DFT-PBEsol predicts that cubic Cu5Lu (-1% biaxial strain in the (001) plane) has a density of 10.08 g/cm³, a mean distance to the nearest neighbour of 2.537 Å, a shortest distance from Cu to its first shell of neighbours of 2.388 Å, a longest distance from Cu to its first shell of neighbours of 2.976 Å and a strain normal to the (001) plane of 1.201 %.
DFT (LDA) gives TaMoSe4 (P-6m2) a density of states within about 0.2 eV of the Fermi level of 0.443 states/eV per atom.
DFT (r2SCAN) gives double perovskite Cs2InBiBr6 (Fm-3m) a volume of 41.2 Å³ per atom.
DFT-PBEsol predicts that B2 AlIr (Pm-3m) has a bulk modulus of 249 GPa.
In the lab, ZnTe (F-43m) shows a volume of 28.22 Å³/atom (diffraction). DFT (r2SCAN) predicts that B1 zinc telluride has a volume of 23.4 Å³ per atom.
DFT-PBEsol predicts that CdSSeZn (P3m1) (on the lattice of HgZnSSe) has a lowest optical phonon at the zone centre (negative if imaginary) of 46.57 cm⁻¹.
DFT-PBEsol predicts that a sheet of CdSe has a calculated smallest direct gap of 1.546 eV.
DFT (r2SCAN) gives B2LuRu3 (P6/mmm) (+3% biaxial strain in the (0001) plane, other dimensions held) a density of states within about 0.2 eV of the Fermi level of 0.662 states/eV per atom, an energy relative to the unstrained cell of 37.48 meV/atom and a mean in-plane stress, positive in tension of 14.80 GPa.
As measured, NbC (Fm-3m) has a shear modulus of 188 GPa (B1, 300 K), a Young's modulus of 580 GPa, a C11 of 620 GPa (rock salt, single crystal) and a C12 of 200 GPa (rock salt, single crystal). DFT-PBE predicts that B1 niobium(IV) carbide has a density of states within about 0.2 eV of the Fermi level of 0.371 states/eV per atom, a mean Fermi velocity of 7.994 10⁵ m/s, a shear modulus (Hill average) of 208.0 GPa, a Young's modulus (Hill average) of 507.4 GPa, an elastic constant C11 of 665.3 GPa and an elastic constant C12 of 120.2 GPa.
GFN1-xTB (tight binding) predicts that C4GeSi4Sn (Imm2) has a density of states within about 0.2 eV of the Fermi level of 0.184 states/eV per atom, a shear modulus (Hill average) of 93.51 GPa and a Young's modulus (Hill average) of 236.3 GPa.
rigid-ion Morse (force field) predicts that ordered Mg0.5Zn0.5O (Pmn21) has a volume of 11.8 Å³ per atom.
PET-OMat-S (machine-learned potential) predicts that Al4SSeTe2 (Pm) (+1% biaxial strain in the (100) plane, other dimensions held) has an energy relative to the unstrained cell of 1.151 meV/atom and a mean in-plane stress, positive in tension of 0.619 GPa.
DFT (LDA) gives AgClLaN (R3m) (+3% biaxial strain in the (0001) plane, other dimensions held) an energy relative to the unstrained cell of 20.19 meV/atom and a mean in-plane stress, positive in tension of 5.265 GPa.
DFT (r2SCAN) gives LaZr3Si4 (Pm) (-0.75% biaxial strain in the (001) plane) a density of states within about 0.2 eV of the Fermi level of 0.422 states/eV per atom, an energy relative to the unstrained cell of 1.356 meV/atom and a mean in-plane stress, positive in tension of -1.492 GPa.
PBE0 gives Cs2NiF6 (caesium hexafluoronickelate(IV)) (Fm-3m) a calculated smallest direct gap of 5.269 eV.
DFT (r2SCAN) gives Pb2SSe5Sn6Te2 (Pm) a hole mass (harmonic mean over directions) of 0.711 m_e.
DFT-PBEsol gives ordered W0.25Mo0.75Ru3 (Pmm2) (-2% uniaxial strain along [001]) a density of states within about 0.4 eV of the Fermi level of 0.940 states/eV per atom and a uniaxial stress, positive in tension of -9.266 GPa.
DFT-PBEsol predicts that K2La2O7Sr3 (Immm) (-1.2% uniaxial strain along [100]) has a longest distance from O to its first shell of neighbours of 2.823 Å and a mean transverse strain of 0.325 %.
DFT-PBE gives Bi8Ni3Tb4 (P-4m2) (remark: 4f levels left out) a calculated gap between filled and empty bands at the mesh's k-points, which can be wider than the band gap (0 if under 0.1 eV) of 0.00 eV.
MACE-MPA-0 (machine-learned potential) gives Ag4Na4SSe2Te (I4mm) (-0.8% uniaxial strain along [100]) a volume of 22.7 Å³ per atom.
SevenNet-l3i5 (machine-learned potential) gives AsGaInP (P3m1) an energy of formation of -0.29 eV per atom.
In the lab, Ti3Al (P63/mmc) shows a band gap of 0 eV (metallic, no gap). rev-vdW-DF2 gives Ti3Al (P63/mmc) a calculated band gap of 0.00 eV.
LDA (VWN) predicts that AlBN2 (P-6m2) (at 4 GPa) has a mean electron mass of 0.58 electron masses.
DFT-PBEsol predicts that ordered W0.25Mo0.75 (Immm) has a lattice constant a of 3.133 Å, a lattice constant b of 4.437 Å, a lattice constant c of 8.887 Å, a density of 12.68 g/cm³ and a mean distance to the nearest neighbour of 2.716 Å.
Experimentally, Co (Fm-3m) has a bulk modulus of 187 GPa (fcc). PET-OMat-S (machine-learned potential) predicts that fcc cobalt metal has a bulk modulus of 169 GPa.
DFT-PBE predicts that Hf7Sr (Pmm2) has a calculated band gap of 0.00 eV.
revTPSS predicts that Mg4As2Se (P-6m2) has a mean electron mass of 0.14 electron masses.
When SnO2 (P42/mnm) is measured, the volume is 11.91 Å³/atom (diffraction). SevenNet-l3i5+D3(BJ) (machine-learned potential) gives SnO2 (stannic oxide) (I-42d) a volume of 22.2 Å³ per atom.
DFT-PBE predicts that a two-dimensional structure of S5SeSn3 (remark: doubtful) has an electron affinity of 5.17 eV.
As measured, TlAlF4 (I4/mcm) has a = 5.142, c = 12.807 Å (diffraction). As measured, TlAlF4 (tetragonal, P4/mmm) has a density of 6.09 g/cm³. DFT-PBEsol gives TlAlF4 (thallium tetrafluoroaluminate) (I4/mcm) a lattice constant a of 5.088 Å, a lattice constant c of 12.70 Å, a density of 6.207 g/cm³, a mean distance to the nearest neighbour of 1.986 Å and a shortest distance from Tl to another atom of 2.900 Å.
DFT (LDA) predicts that HgZnS2 (P3m1) (+1.6% biaxial strain in the (0001) plane, other dimensions held) has a mean distance to the nearest neighbour of 2.385 Å, a shortest distance from Hg to its first shell of neighbours of 2.498 Å and a longest distance from Hg to its first shell of neighbours of 2.518 Å.
DFT (r2SCAN) predicts that Al6AsSb5 (Pm) (+3% uniaxial strain along [100], other dimensions held) has a mean electron mass of 0.15 electron masses.